According to hybrid DFT (HSE06), hexagonal La$_3$Pt$_2$RhSn$_3$ (space group P-62m) has a calculated E$_g$ of 0.00 eV. According to DFT-PBEsol, neutral $\mathrm{O_{i}}$ in monoclinic La$_2$Ni (space group C2/m) (30-atom cell) has a near-Fermi-level density of states (DOS, window half-width ≈ 0.4 eV) of 1.130 states/eV per atom. According to DFT-PBEsol, a (11-20)-oriented rhombohedral AsOYZn surface (space group R-3m) (9.8 Å film) has a calculated lowest direct bandgap of 1.037 eV. Experiment gives bulk AsOYZn (P4/nmm) a band gap of 1.9 eV (optical). According to r2SCAN-L, the (100) surface of Ca2Au2Al (space group C2/c) (14.8 Å film) has a work function of 2.65 eV.